Simulation summary

r²SCAN gives the (112̄0) facet of Co-Ni-Cu compound CoNiCu₆ in No. 160 (5.0 Å film) a calculated E_g of 0.00 eV. HSE06 gives the (112̄0) facet of potassium hexafluorobromate(V) in No. 166 (7.7 Å film) a calculated E_g of 5.43 eV. HSE06+D3(BJ) gives an atomically thin sheet of Ga₆Te₃SeS₂ in No. 8 (1 layer) a calculated E_g of 2.43 eV. r2SCAN+rVV10 gives the (101̄0) facet of zirconium nickel silicide ZrNi₂Si in No. 194 (3.4 Å film) a calculated E_g of 0.00 eV. As measured, B2O3 (amorphous) has an optical gap of 7.2 eV. GAM gives beta-diboron trioxide in No. 36 a calculated E_g of 8.67 eV. In the lab, LaCo2P2 (I4/mmm) shows a band gap of 0 eV (a metal, no gap). HSE06 gives LaCo2P2 in P4/nmm a calculated E_g of 0.00 eV. r2SCAN+SOC predicts that the (001) surface of La3GeS2 in Immm (18.8 Å film) has a calculated E_g of 0.00 eV. r²SCAN gives the (100) facet of Ba-La-Bi compound BaLaBi in No. 139 (9.9 Å film) a calculated E_g of 0.00 eV. r²SCAN gives the Ru-In compound RuIn₂ in No. 123 a calculated E_g of 0.00 eV. HSE06 gives the (101̄0) facet of Ta-Fe-Ga compound Ta₂Fe₃Ga in No. 194 (4.2 Å film) a calculated E_g of 0.00 eV. HSE12s gives the (111) facet of Ir-Rh compound IrRh₃ in No. 221 (8.8 Å film) a calculated E_g of 0.00 eV. When SrZnO2 (Pnma) is measured, the band gap is 3.95 eV (nanostructure, optical absorption edge). r2SCAN+D4 predicts that the (010) surface of SrZnO2 in Pnma (5.0 Å film) has a calculated E_g of 1.49 eV. PBEsol predicts that the (001) surface of Sr4CaO5 in I4/m (7.6 Å film) has a calculated E_g of 2.58 eV. HSE06 predicts that a (11-20) film of LiYbPb (about 10 Å thick, with Ag for the outermost Li) has a calculated E_g of 0.00 eV. HSE06 gives tungsten(VI) sulfide in No. 221 a calculated E_g of 0.00 eV. HSE12 predicts that the Ti-Ru-Rh compound Ti₅Ru₄Rh in No. 123 has a calculated E_g of 0.00 eV. PBEsol+DMFT gives the La-Co-Al compound LaCoAl in No. 12 a calculated E_g of 0.00 eV. HSEsol predicts that the (11-20) surface of Ba2PtAl in R3m (8.9 Å film) has a calculated E_g of 0.00 eV. r2SCAN+D3(BJ) gives the Sc-Zr-Ru-Ag compound ScZrRuAg in No. 99 a calculated E_g of 0.00 eV. HSE06 predicts that the rubidium lithium zinc sulfide RbLiZnS₂ in No. 119 has a calculated E_g of 3.65 eV. r²SCAN gives Sr₂Te₃Se in No. 1 a calculated E_g of 0.00 eV. PBEsol predicts that the (101) surface of AgCu9 in P4/mmm (5.1 Å film) has a calculated E_g of 0.00 eV. r2SCAN+D3(BJ) gives HfSeHBr in R3m a calculated E_g of 2.24 eV. HSE06 gives the (10-11) surface of Ta2NbIn2Se6 in R32 (10.1 Å film) a calculated E_g of 0.00 eV. Measurements on NbNi2Al (Fm-3m) find a band gap of 0 eV (a metal, no gap). PBEsol+DMFT predicts that the Nb-Ni-Al compound NbNi₂Al in No. 123 has a calculated E_g of 0.00 eV. N12-SX predicts that the (010) facet of tin silicide SnSi₃ in No. 44 (6.6 Å film, hydrogen-capped) has a calculated E_g of 1.51 eV. r²SCAN gives the (100) surface of NbRuAu in Cmcm (9.2 Å film) a calculated E_g of 0.00 eV. PBEsol gives the (001) facet of Ti-Ru-Ir compound Ti₆Ru₅Ir in No. 71 (12.9 Å film) a calculated E_g of 0.00 eV. HSE06 gives a (110) thin film of Fe-Co-Ni compound Fe₅CoNi₄ (about 8 Å thick ({310} on the underlying tetragonal axes), with Pd for the outermost Fe) a calculated E_g of 0.00 eV. sX-LDA predicts that the (101̄0) facet of rubidium sodium phosphide Rb₂NaP in No. 194 (4.6 Å film) has a calculated E_g of 0.00 eV. HISS gives the molybdenum indium oxide MoInO₄ in No. 65 a calculated E_g of 2.91 eV. HISS gives SnSb₃Te₆ in No. 8 a calculated E_g of 0.00 eV.